First-principles data

formula  space group  system  method  calculated energy band gap [eV]  measured
δ-Pd2Al3  P-3m1  at 4.5 GPa  HSE06  0.00  -
CuPt-ordered In0.5Ga0.5As  -  -  WC  0.00  In0.5Ga0.5As (alloy, F-43m): band gap 0.72 eV (polycrystal, 300 K, direct, n = 5e16 to 2.5e18 cm-3, photoconductivity)
cubic ordered Cd0.75Zn0.25O  P-43m, #215  (110) biaxial strain, ε∥ = +1%, ε⊥ = 0  WC  0.00  unstrained Cd0.75Zn0.25O (alloy, Fm-3m): optical gap 2.8 eV
rhombohedral Cs3PS3  R3m, #160  +0.75% strain applied along the [1-100] axis  TM  2.43  -
TaN  Pm-3m  -  HSE06  0.00  TaN (ε, hexagonal B35): band gap 0 eV (a metal, no gap)
cubic AsBaInO6Sr  F-43m, #216  -  GW (G0W0 from r²SCAN)  2.18  -
rhombohedral LiS2Sc  R3m, #160  -  HSE06  2.74  -
tetragonal GeNiZr4  I422, #97  -  HSEsol  0.00  -
monoclinic CdK2STe2Zn  Cm, #8  -  N12-SX  2.42  -
tetragonal CdMgP4Si2  I-4, #82  -  HISS  2.39  -
orthorhombic RuTa3W2  Cmm2, #35  -  optB88-vdW  0.00  -
orthorhombic ordered Ta0.5Nb1.5Au  Amm2, #38  -  HISS  0.00  -
tetragonal InO4Sb  I-4, #82  -  DD-r²SCANH  6.11  -
LuAg2In  I4/mmm  -  LDA (VWN)  0.00  -
In4Al3N7  R3m  -  RS-DDH  1.59  -
monoclinic ordered Ba0.125Sr0.875Si2  Pm, #6  -  HSE06  0.93  -
tetragonal InNdO  P4/nmm, #129  -  HSE06  0.00  -
tetragonal AgCaO4Sb  I-4, #82  -  B1WC  2.49  -
monoclinic Ba4BrI4P  C2/m, #12  -  PBEsol  1.55  -
orthorhombic Al3AsGaSb3  Amm2, #38  under 4 GPa  HSE06  0.66  -
InGaS2Se  Cm  +0.75% biaxial strain in the (001) plane  DD-RSH-CAM  1.81  -
tetragonal Br4Li2Zn  I-4, #82  -  r²SCANh  5.24  -
tetragonal Na2S4SnZn  I-42m, #121  -  r2SCAN  1.84  Na2S4SnZn (tetragonal, I-4): band gap 3.1 eV
4H-ZnS  P63mc  +6.75% shear strain between [1-100] and [11-20]  B3PW91  3.54  unstrained ZnS (4H, P63mc): band gap 3.85 eV
monoclinic Au4CaLi4Y3  Cm, #8  -  r2SCAN  0.00  -
tetragonal BrCs2F5KMo  I4mm, #107  -  M08-HX  5.91  -
tetragonal Si5Sn  I-4m2, #119  under uniaxial strain of +3% in the [001] direction, other dimensions fixed  HSE06  0.84  -
monoclinic CHgN2  P2_1/c, #14  -1.2% strain applied along the [001] axis  SG4  1.96  -
triclinic GePSb3SiZn2  P1, #1  -  optB88-vdW  0.21  -
Ra2YMoO6  Fm-3m  -1.5% biaxial strain in the (001) plane  PBEsol  0.00  -
orthorhombic AlGa2InP4  Pmm2, #25  -  SCAN  1.80  -
tetragonal GaLi2O4Sc  I-4, #82  -  HSE06  5.95  -